Calculated properties

HSE06 run on Ti-Ni-Al compound Ti4NiAl7 in Immm, orthorhombic (remark: doubtful: it includes the strain energy of another functional's geometry) finished: formation energy = -0.5 eV/atom
LAK run on K2CuCoH6 in P-3m1, (11-20) surface, 11.1 Å film finished: calculated direct band gap = 1.383 eV
r2SCAN run on ordered SrCu2Sn0.5Ge1.5 in P-4m2, tetragonal, neutral tin vacancy defect, supercell size: 40 atoms, reference: pure elements finished: formation energy = 1.1 eV
HSE06 run on scandium manganese germanide ScMnGe in I4/mmm, tetragonal, (001) facet, 13.4 Å thick layer finished: calculated energy band gap = 0.0 eV
r2SCAN run on Ti3Si5Ge in C2 finished: formation energy = -0.5 eV/atom
r2SCAN run on Sc-Ir compound Sc2Ir in Fd-3m, cubic finished: cell parameter a = 12.27 Å
HSE06 run on Nb-Pd compound Nb3Pd, film, in (010) orientation,, ~9 Å thick ({110} of the parent cubic lattice) finished: calculated energy band gap = 0.0 eV
N12 run on damiaoite (In2Pt), (311) facet, 7.7 Å thick layer finished: electron work function = 4.0 eV
PBEsol run on Y-Cu-Al compound Y3Cu2Al in P4/mmm, tetragonal finished: min. optical phonon freq. at Γ (imag. as negative) = 76.86 cm-1
HSE06 run on zinc tin oxide ZnSnO3 in Pnc2, orthorhombic finished: volume = 11 Å^3/atom
HSE06 run on vanadium tin germanide VSnGe in P3212, trigonal finished: incompressibility = 119 GPa
SOGGA11 run on ordered Mg0.5Cd0.5S0.75Se0.25 in Pmmm, orthorhombic finished: Hill shear modulus = 41.77 GPa, E_VRH = 106.4 GPa, Hill-averaged Poisson ratio = 0.273, polycrystalline P-wave velocity = 5.345 km/s, speed of sound (shear waves, polycrystal) = 2.986 km/s, elastic Debye temperature θD = 365.4 K
PET-MAD-S 1.6 (machine-learned potential) run on W2Mo2S2Te5Se in Cm (remark: doubtful: it includes the strain energy of another functional's geometry) finished: formation energy = -0.4 eV/atom
HSE06 run on NbNi2Al in P63/mmc, Ga substituting for Al, 1 in 8 finished: DOS within ~0.4 eV of EF = 0.380 states/eV per atom
PET-OMAD-S (machine-learned potential) run on ordered Al0.5Ga0.5P0.5Sb0.5 in Pm, monoclinic finished: Hill shear modulus = 32.67 GPa, E_VRH = 83.42 GPa, largest normal-mode wavenumber at the simulation cell's Brillouin-zone center = 409.8 cm-1, mixing energy relative to Ga2PSb and Al2PSb in the Pmn21 structure = 3.680 meV/atom, Hill-averaged Poisson ratio = 0.277, Vickers hardness predicted by an empirical model = 4.933 GPa
LDA run on Pb3Sn3S2Se4 in P-3m1, (10-10) surface, 10.9 Å film (remark: doubtful: it includes the strain energy of another functional's geometry) finished: surface energy = 0.5 J/m2
r2SCAN run on cubic FeGe finished: magnetization M = 1.0 μ_B/atom [experiment: saturation moment per atom = 0.5 μB (cubic B20)]
PET-OMAD-S (machine-learned potential) run on Zn2Sr4N2AsP in Pm, monoclinic finished: Hill shear modulus = 33.20 GPa, E_VRH = 82.88 GPa, largest normal-mode wavenumber at the simulation cell's Brillouin-zone center = 588.9 cm-1, mixing energy relative to Sr2ZnNAs and Sr2ZnNP in the P21/m structure = 1.644 meV/atom, Hill-averaged Poisson ratio = 0.248, polycrystalline P-wave velocity = 4.575 km/s
PET-OMAD-S (machine-learned potential) run on β-Ti3Au in Pm-3n, Ta substituting for Au, 1 in 8 finished: substitution energy E_sub = 1.8 eV
r2SCAN run on Ca-Zr-Cu compound CaZrCu2 in P4/mmm, tetragonal, neutral copper on the zirconium site, 32-atom host supercell finished: DOS within ~0.4 eV of EF = 0.736 states/eV per atom
HSE06 run on yttrium telluride Y2Te3 in Fddd, orthorhombic, (001) facet, 6.4 Å thick layer finished: average distance from each atom to its closest neighbor = 2.974 Å, slab thickness d between the centres of the outermost atoms = 4.387 Å, minimum atomic pair distance r_min = 2.935 Å
r²SCAN+rVV10 run on Y-Pt compound Y3Pt in Pnma, orthorhombic, (001) facet, 16.1 Å thick layer finished: electron work function = 3.5 eV
mBEEF run on MgSc6In in P4/mmm, Cd substituting for Sc (next to 2 In, 2 Mg and 8 Sc), 1 in 24 (remark: doubtful: it includes the strain energy of another functional's geometry) finished: substitution energy E_sub = -0.6 eV
HSE06 run on Ti2Si in I4/mcm, (100) surface, 12.2 Å film finished: DOS within ~0.2 eV of EF = 0.457 states/eV per atom
r2SCAN run on Ga3P2As in P3m1, trigonal, germanium-on-gallium substitution (site 4 of 6), site fraction 1/18 finished: cell parameter a = 3.901 Å, length of lattice vector c = 19.28 Å, average of the 4 shortest interatomic distances from the doping site = 2.454 Å, change in cell volume per atom = 0.557 %
HSE06 run on CaPt2AlGe in P4/nmm, neutral Ca-on-Al antisite, 30-atom cell, from the pure elements (remark: doubtful: it includes the strain energy of another functional's geometry) finished: formation energy = 1.6 eV
LDA run on Mg-Sc-Au compound MgSc3Au2 in P4/mmm, tetragonal, neutral scandium vacancy defect (13-fold site), supercell size: 54 atoms, reference: pure elements (remark: doubtful: it includes the strain energy of another functional's geometry) finished: formation energy = 1.4 eV
SCAN run on delta-Ni2Al3, arsenic-on-aluminum substitution (11-fold site), site fraction 1/18 finished: DOS within ~0.4 eV of EF = 0.260 states/eV per atom
PBEsol run on Nb14RuPt in Cmmm, neutral Pt-on-Nb antisite (site 2 of 6), 32-atom cell finished: DOS within ~0.4 eV of EF = 0.817 states/eV per atom
MACE-MPA-0 (machine-learned potential) run on PbZrO3 in R-3c finished: formation energy = -2.6 eV/atom
HSE06 run on rubidium palladium copper fluoride RbPdCuF5 in Imma, orthorhombic, neutral palladium vacancy defect, 32-atom host supercell finished: DOS within ~0.4 eV of EF = 0.016 states/eV per atom, M_tot per cell = 4 μB, maximum atom-resolved spin moment = 0.870 μB
LDA run on Ca-Cd-Bi compound Ca2CdBi2 in Cmc21, orthorhombic, (100) facet, 4.7 Å thick layer finished: calculated direct band gap = 0.775 eV